Computed values

## SrPbTi2O6 (space group I4mm)
PW91 results
remark: doubtful: it includes the strain energy of another functional's geometry
ΔH_f: -2.8 eV atom⁻¹

## tungsten trisulphide (WS3) (space group P6/mmm)
PBE+D3(BJ) results
remark: doubtful
relative energy vs. the P4/nmm polymorph: 13.57 meV/atom

## GeSi5N8 (space group I-4), -1% biaxial strain in the (110) plane
GFN1-xTB (tight binding) results
V/N: 11 Å3/atom

## tetragonal perovskite barium titanium oxide
DFT-PBE results
remark: without LO-TO splitting
highest phonon wavenumber at q = 0 (without LO–TO splitting): 573 1/cm
experiment: highest zone-centre phonon = 515 cm⁻¹ (single crystal, Raman)

## La2CoAlO6 (space group P4/mmm)
RPBE results
remark: doubtful: it includes the strain energy of another functional's geometry
ΔH_f: -2.5 eV atom⁻¹

## bcc tungsten
DFT (LDA) results
V/N: 15 Å3/atom
experiment: volume = 15.85 Å³/atom (diffraction)

## ordered In1.5Al0.5O3 (space group R3), +2.4% biaxial strain in the (10-10) plane
DFT-PBE results
V/N: 12 Å3/atom

## Ce2AuO4 (space group I4/mmm)
DFT-PBEsol results
net spin moment: 0.2 μB/atom

## CdHgSTe (space group P2)
DFT-PBE results
hole conductivity effective mass (directional harmonic mean): 0.545 m0

## CoNi3Cu8 (space group Pm-3m), -3.6% biaxial strain in the (110) plane
DFT-PBE results
average DOS within approximately ±0.4 eV of the Fermi level: 0.863 states/eV per atom
electron spin polarization in an energy window around E_F: -26.11 %
maximum local spin moment: 1.589 μ_B
strain energy per atom: 12.31 meV/atom
average in-plane stress (tensile positive): -4.872 GPa

## Pb4SSeTe2 (space group P2/m)
DFT (LDA) results
computed minimum direct band gap: 0.228 eV

## ZrVAs2Cl2, ultrathin sheet
revPBE results
average DOS within approximately ±0.2 eV of the Fermi level: 0.667 states/eV per atom

## Cr4ZnSiC2 (space group P-6m2)
TPSS results
remark: doubtful: it includes the strain energy of another functional's geometry
ΔH_f: -0.1 eV atom⁻¹

## CaSnSe2 (space group R-3m)
MACE-MPA-0 (machine-learned potential) results
K_0: 49 GPa

## half-Heusler ErNiSb (space group F-43m), -1.5% biaxial strain in the (001) plane
DFT (r2SCAN) results
net spin moment: 1.0 μB/atom

## CrNbS4 (space group P-6m2), -1% biaxial strain in the (0001) plane
rev-vdW-DF2 results
remark: doubtful
computed electronic band gap: 0.0 eV

## MgAl (space group R-3m), +0.5% uniaxial strain along [1-100]
AM05 results
average DOS within approximately ±0.2 eV of the Fermi level: 0.414 states/eV per atom
mean Fermi velocity ⟨v_F⟩: 11.80 10⁵ m/s

## Lu2ZrN2S2 (space group P-6m2)
revPBE results
hole conductivity effective mass (directional harmonic mean): 0.272 m0

## lithium iron(III) pyrophosphate (LiFeP2O7) (space group P21), +1.5% biaxial strain in the (001) plane
CHGNet 0.3.0 (machine-learned potential) results
strain energy per atom: 1.352 meV/atom
average in-plane stress (tensile positive): 1.192 GPa

## Zr2Co2AsSb (space group R3m)
PET-OMat-S (machine-learned potential) results
V/N: 18 Å3/atom

## octalithium stannate (Li8SnO6) (space group R-3), +2% biaxial strain in the (10-10) plane
DFT-PBEsol results
V/N: 9 Å3/atom
experiment: unstrained Li8SnO6 (R-3): volume = 8.77 Å³/atom (diffraction)

## Cs3AgO (space group P63/mmc), -2% biaxial strain in the (10-10) plane
HSE06@PBE results
computed electronic band gap: 2.5 eV

## Ba2ZrTiO6 (space group Amm2), -1.5% biaxial strain in the (001) plane
DFT-PBEsol results
maximum distance from Ba to its first-shell neighbors: 3.130 Å
ε_⊥ (normal to the (001) plane): 1.090 %

## ordered Sn0.3Ge0.3Si0.4 (space group Imm2), +3.6% biaxial strain in the (100) plane
DFT-PBE results
computed electronic band gap: 0.0 eV